KErO2 (R-3m), +1.6% uniaxial strain parallel to [0001]; PBEsol (remark: doubtful: the cells may be in different spin or electronic states, so their differences needn't come from the stated change); volume: 16 Å³/atom; vs experiment: unstrained KErO2 (R-3m): volume = 15.78 Å³/atom (diffraction)